Computed values

compound; space group; system; measured; theory; remark; calculated Eg^dir [eV]
Ag11 K1 O16 V4; Pbca, orthorhombic; r2SCAN-optimized structure; -; HSE06; -; 2.08
H3 O6 Rb1 Se2; P212121, orthorhombic; r2SCAN-optimized structure; optical gap = 4.84 eV (single crystal, 293 K, optical absorption edge); r2SCAN0; -; 6.72
α-magnesium hydride; -; r2SCAN-optimized structure; -; r2SCAN0; -; 6.96
lithium perchlorate (LiClO4); Pnma, orthorhombic; -; -; HSE06; -; 8.43
CrC6O6; Pnma; -; -; r2SCAN+D3; D3 may have made this false; 3.81
marcasite-type RuP2; Pnnm; on the r2SCAN structure; -; GLLB-SC; -; 1.35
Cd4 I3 P2; Pbca, orthorhombic; geometry: r2SCAN-rVV10; -; PBEsol-1/2; -; 2.00
orthorhombic lithium copper vanadate; -; -; optical gap = 2.15 eV (single crystal, along b, ellipsometry on cooling); HSE06+D3; -; 3.43
H4 Mg10 O18 Si3; Pnn2, orthorhombic; -; -; r2SCANh; -; 7.08
lithium thioindate (LiInS2); Pna21, orthorhombic; -; band gap = 3.6 eV; PBEsol; -; 2.23
tin niobate (SnNb2O6); C2/c, monoclinic; -; -; vdW-DF2; -; 2.22
aluminum chloride (AlCl3); C2/m, monoclinic; -; -; vdW-DF2; -; 4.87
Cd1 S4 Tm2; Fd-3m, cubic; -; band gap = 2.4 eV (spinel); PBE0; 4f levels left out; 2.82
Cs1 Lu7 S11; Cmce, orthorhombic; -; -; optB86b-vdW; -; 1.84
sphalerite zinc selenide; -; -; band gap = 2.7 eV (p-type); r²SCAN; -; 1.85
YCd4O(BO3)3; Cm; on the r2SCAN structure; -; QSGW; -; 5.97
LiBa4Ta3O12; P63mc; -; -; r2SCAN0; -; 5.85
double perovskite barium nickel tungstate; -; -; band gap = 3.2 eV (powder, UV-visible diffuse reflectance); HSEsol; -; 4.60
InPS4; I-4; on the r2SCAN structure; band gap = 3.44 eV; an optimally tuned hybrid with spin-orbit coupling; -; 4.22
spinel zinc chromite; -; -; -; rev-vdW-DF2; -; 1.59
kesterite Cu2ZnGeS4; I-4; on the r2SCAN structure; band gap = 2.25 eV (single crystal, spectroscopic ellipsometry at room temperature); PBE0; -; 2.57
α-GeSe; Pnma; on the r2SCAN+rVV10 structure; smallest direct gap = 1.15 eV (single crystal, room-temperature absorption); G₀W₀@r2SCAN, plus r2SCAN's shift by spin-orbit coupling; -; 1.51
cesium antimony bromide (Cs3Sb2Br9); P-3m1, trigonal; geometry: r2SCAN-rVV10; optical gap = 2.3 eV (trigonal); LC-ωPBE; -; 6.43
Tb4GaSbS9; Aea2; on the r2SCAN structure; band gap = 2.44 eV (orthorhombic); LC-ωPBE; 4f levels left out; 7.95